Simulation summary

| formula | symmetry | system | experimental value | theory | remark | result |
|---|---|---|---|---|---|---|
| TaNbW$_2$ intermetallic | Fm-3m, #225 | neutral Ta vacancy, supercell of 32 atoms | - | r2SCAN+SOC | - | density of states within about 0.4 eV of the Fermi energy 0.738 states/eV per atom |
| blue gold (In$_2$Au) | - | Au-site Mn, substitution level 1/8 | - | HSE06 | doubtful: a missing or small moment may come from starting with too little spin, or none | density of states within about 0.4 eV of the Fermi energy 0.345 states/eV per atom |
| wolframite-type nickel tungstate(110) | - | d$_{slab}$ = 10.6 Å | - | SCAN+rVV10 | not the ground state | net magnetic moment μ 0.33 μB per atom |
| hafnium zirconium nitride HfZr$_3$N$_4$ | P4/mmm, #123 | N-site P (next to 6 Zr), substitution level 1/16 | - | r2SCAN | - | density of states within about 0.4 eV of the Fermi energy 0.331 states/eV per atom |
| SnCaGe$_3$O$_9$ | C2, #5 | - | - | PBEsol | - | average volume per atom 12.9 A^3/atom |
| TbAgTe2 | P-421m | (001) surface, 9.4 Å film | - | PBEsol | not the ground state | electron work function 4.92 eV |
| NaLi2Rh3S6 | R-3 | - | - | PBEsol | - | average volume per atom 16.2 A^3/atom |
| Y$_8$Zn$_2$In intermetallic | C2/m, #12 | - | - | optPBE-vdW | - | density of states within about 0.4 eV of the Fermi energy 0.969 states/eV per atom |
| zirconium vanadium germanide Zr$_3$V$_2$Ge$_3$ | P6$_3$/mcm, #193 | neutral vanadium vacancy, 32-site supercell, all Δμ = 0 relative to the elemental phases | - | r2SCAN+D3(BJ)-ATM | - | formation energy E$_f$ 2.32 eV |
| CoPd$_2$ intermetallic | C2/m, #12 | (100) surface plane, d$_{slab}$ = 19.4 Å | - | PET-OMat-S (machine-learned potential) | - | specific surface energy 1.85 J m-2 |
| trigonal InNa$_3$Cl$_6$ | - | - | - | HSE12s | - | calculated E$_g$^dir 5.567 eV |
| copper tin telluride Cu$_2$SnTe$_3$ | Imm2, #44 | - | a = 4.274, b = 12.833 Å (powder XRD, on the paper's own axes); Cu2SnTe3 (phase not stated): density = 6.23 g/cm³ (directly measured, not X-ray) | r2SCAN | - | unit-cell edge length a 4.362 Å; cell parameter along the b axis 12.98 Å; lattice parameter c 6.081 Å; D$_{calc}$ 6.060 g/cm^3; average nearest-neighbor distance 2.610 Å; minimum distance between any two atoms 2.571 Å |
| phosphorus (P) | Amm2, #38 | neutral vacancy (site 4 of 4), supercell of 24 atoms | - | r2SCAN+rVV10 | - | net magnetic moment of the simulation cell (spin only) 1 μ_B; largest local spin magnetic moment μ$_{spin}$ 0.290 μ_B |
| MgCdCu3Si | P63mc | - | - | MACE-MPA-0 (machine-learned potential) | - | ΔH$_f$ -0.14 eV atom⁻¹ |
| silver copper iron oxide AgCuFe$_2$O$_4$ | P-6m2, #187 | Ag-site Mn, substitution level 1/4 | - | HISS | - | calculated largest E$_g$ near the Fermi energy 1.325 eV; calculated energy gap between occupied and unoccupied states 0.440 eV; net magnetic moment of the simulation cell (spin only) 44 μ_B; largest local spin magnetic moment μ$_{spin}$ 4.233 μ_B |
| MoRu$_4$Ni$_3$ intermetallic | Pmm2, #25 | - | - | r2SCAN | - | ΔH$_f$ 0.13 eV atom⁻¹ |